Simulation summary

Tl2Sr3Pb2F12 [No. 8] by r²SCAN → magnetization M 0.0 μB per atom
Hg2InTaO6(10-14) surface [No. 148] by r2SCAN+rVV10 → ionization potential (semilocal DFT) 6.45 eV, electron affinity (semilocal DFT) 4.89 eV
CaY2S3 [No. 139] by r²SCAN → magnetization M 0.0 μB per atom
K4ZnP2 [No. 166] by r²SCAN → volume per atom 34 Å³ per atom; vs experiment: volume 34.53 Å³/atom (diffraction)
Ba2PdSb [Fm-3m], (311) surface by r²SCAN → surface formation energy 0.2 J/m²
La5Si3N9 [No. 64] by HSE06 → calculated bandgap 2.9 eV
K2CdZnP2 [No. 187] by r²SCAN → mass density 3.36 g/cc, formation energy ΔEcp relative to the most competing phases 36 meV per atom, cohesion energy 2.34 eV per atom
YAu(110) surface [No. 63] by r2SCAN+rVV10 → surface formation energy 1.4 J/m²